First-principles data

D022 tantalum trialuminide (space group I4/mmm, No. 139) by EAM (force field) -> atomic volume 16.8 Å3/atom; vs observed: volume 15.75 Å³/atom (293 K, diffraction)
NiFe7 (space group P4/mmm, No. 123), +3% shear strain between [110] and [001] by DFT (PBE) -> nearest-neighbor distance averaged over all atoms 2.426 Å, minimum distance from Fe to its nearest neighbors 2.423 Å, maximum first-shell bond length around iron 2.506 Å
HfZrBa2O6 (space group P4/mmm, No. 123) by DFT (r2SCAN) (remark: doubtful: it includes the strain energy of another functional's geometry) -> formation energy per atom -3.70 eV atom⁻¹
GeO (space group Cmce) by rev-vdW-DF2 -> formation energy per atom -1.16 eV atom⁻¹; vs observed: GeO (phase not stated): formation enthalpy -261.9 kJ/mol (298.15 K, brown form)
NiPdSi2 (space group P2_1/m, No. 11) by DFT (PBEsol) -> DOS near EF (about ±0.2 eV) 0.310 states/eV per atom
WVZr (space group Imma, No. 74) by DFT (PBE) -> unit-cell edge length a 5.302 Å, b 5.325 Å, unit-cell edge length c 7.482 Å, volumetric mass density 10.25 g/cm3, nearest-neighbor distance averaged over all atoms 2.802 Å, minimum distance from V to its nearest neighbors 2.651 Å
In3RbC5 (space group Amm2, No. 38) by DFT (PBEsol) -> volumetric mass density 3.444 g/cm3, nearest-neighbor distance averaged over all atoms 1.873 Å, unit-cell edge length a 5.965 Å, b 5.066 Å, unit-cell edge length c 15.63 Å, average of the 3 shortest interatomic distances from the In site 2.472 Å
FeMnP2S6 (space group C2, No. 5), +1.5% uniaxial strain along [010] by rev-vdW-DF2 -> unit-cell edge length a 5.873 Å, b 10.37 Å, unit-cell edge length c 6.568 Å, volumetric mass density 3.167 g/cm3, nearest-neighbor distance averaged over all atoms 2.141 Å, minimum distance from S to its nearest neighbors 2.050 Å